Within r2SCAN meta-GGA, YCo4B (space group P6/mmm) is found to have a bulk modulus of 165 GPa. ScZr6N8 (space group Fm-3m) was studied in r2SCAN meta-GGA, where its volume equals 12.5 Å³/atom. InZr$_{3}$N$_{2}$ (space group P6$_{3}$/mmc) was studied in r2SCAN meta-GGA, where its net moment equals 0.00 μB/atom. Within r2SCAN meta-GGA, MoFeSi (space group Pnma) is found to have a mass that the first step takes up as S of 23.8 %. Y$_{4}$Zr$_{3}$O$_{12}$ (space group P$\bar{1}$) was studied in DD-RSH-CAM with spin-orbit coupling, where its calculated band gap equals 7.16 eV. Within r2SCAN+rVV10, NaIr(SO$_{4}$)$_{2}$ (space group C2/m) is found to have an energy of formation of -1.42 eV/atom. The (0001) surface plane of Ti$_{2}$NH (space group P3m1) was studied in r2SCAN meta-GGA, where its surface energy equals 1.93 J/m2. Within r2SCAN+rVV10, Ba$_{2}$TeSe$_{2}$ (space group I4/mmm) is found to have a calculated band gap of 1.52 eV. In$_{3}$AlSb$_{4}$ (space group P$\bar{4}$3m) was studied in r2SCAN+rVV10, where its volume equals 33.2 Å³/atom. Within r2SCAN+rVV10, KBaBO$_{3}$ (space group C2/m) is found to have a bulk modulus of 71 GPa. chalcopyrite CuBS$_{2}$ was studied in r2SCAN+rVV10, where its bulk modulus equals 127 GPa. Within r2SCAN+U, perovskite ScVO$_{3}$ is found to have a shear modulus of 82 GPa and a Young's modulus of 217 GPa. Ga$_{2}$SiSe (space group Pna2$_{1}$) was studied in TASK, where its calculated band gap equals 1.66 eV. LiIr$_{2}$Si (space group Fm$\bar{3}$m) was studied in r2SCAN meta-GGA, where its net moment equals 0.00 μB/atom. HgMoO4 (space group I41/a) was studied in r2SCAN meta-GGA, where its density equals 7.68 g/cm³, its energy above competing phases equals 33 meV/atom and its cohesive energy equals 4.45 eV/atom. Experimentally, YCrO3 (Pnma) has a density of 5.746 g/cm³ (perovskite, from unit-cell volume). YCrO3 (space group Pnma) was studied in r2SCAN+U, where its density equals 5.73 g/cm³ and its energy above competing phases equals -59 meV/atom. ScNi2Si3 (space group I4/mmm) was studied in r2SCAN meta-GGA, where its shear modulus equals 83 GPa and its Young's modulus equals 211 GPa. AgZn$_{2}$AlTe$_{4}$ (space group I$\bar{4}$) was studied in r2SCAN meta-GGA, where its density equals 5.44 g/cm³ and its cohesive energy equals 2.80 eV/atom. Fe9O10 (space group P-1) was studied in r2SCAN+U+rVV10, where its volume equals 10.3 Å³/atom. Ga$_{2}$SiTe (space group I$\bar{4}$2d) was studied in r2SCAN+rVV10, where its shear modulus equals 36 GPa and its Young's modulus equals 89 GPa. Within r2SCAN meta-GGA, TaMnAl (space group Cmcm) is found to have an energy of formation of -0.32 eV/atom. Measurements on Fe (Im-3m) find a density of 7.87 g/cm³ (α, bcc, 298 K) and a cohesive energy of 416.3 kJ/mol (enthalpy of atomisation). bcc Fe was studied in r2SCAN meta-GGA, where its density equals 7.88 g/cm³, its energy above competing phases equals 0 meV/atom, its cohesive energy equals 4.66 eV/atom and its states at Fermi level equals 0.73 per eV per atom. Within r2SCAN meta-GGA, Magnéli phase V$_{5}$O$_{9}$ (space group P$\bar{1}$) is found to have a shear modulus of 97 GPa and a Young's modulus of 252 GPa. Within r2SCAN meta-GGA, CaMgTe$_{2}$ (space group R$\bar{3}$m) is found to have an energy of formation of -1.44 eV/atom. Within r2SCAN meta-GGA, Cs$_{2}$Ba$_{2}$O$_{3}$ (space group R$\bar{3}$m) is found to have a density of 5.31 g/cm³, an energy above competing phases of 9 meV/atom and a cohesive energy of 4.04 eV/atom. Within PBEsol+DMFT at 600 K, RuTaO$_{4}$ (space group I4$_{1}$md) is found to have a magnetic ions' share of the states at the poorer edge of the gap by DMFT, taken as 0 if there is no gap or a wide band sets it of 77 %. V$_{6}$NiGa (space group Pm$\bar{3}$) was studied in derived from ABINIT (r2SCAN) and from the RPA on formation and cohesion (on r2SCAN's orbitals), where its excess of the RPA's formation energy over the functional's equals 0.026 eV per atom. Ti$_{2}$O(PO$_{4}$)$_{2}$·2H$_{2}$O (space group P$\bar{1}$) was studied in r2SCAN+rVV10, where its density equals 2.76 g/cm³, its energy above competing phases equals 5 meV/atom and its cohesive energy equals 5.36 eV/atom. In the lab, CuMnO2 (C2/m) shows an ordered moment of 3.03 μB (for Mn, roughly, at 4 K, by neutron diffraction, on a powder). Within r2SCAN+U+rVV10, CuMnO$_{2}$ (space group C2/m) is found to have a largest atomic moment of 3.34 μB, a magnetisation of 0.00 T and a lead of parallel spins over the best other order of -32.4 meV per magnetic atom. Li$_{3}$Ga(BO$_{3}$)$_{2}$ (space group P$\bar{1}$) was studied in HSE06 hybrid DFT, where its calculated band gap equals 6.20 eV. Cu$_{6}$CrO$_{8}$ (space group Fm$\bar{3}$m) was studied in r2SCAN+U, where its net moment equals 0.00 μB/atom. The (001) surface plane of Li$_{4}$P$_{2}$O$_{8}$·4H$_{2}$O (space group P2$_{1}$/c) was studied in r2SCAN+rVV10, where its surface energy equals 0.64 J/m2.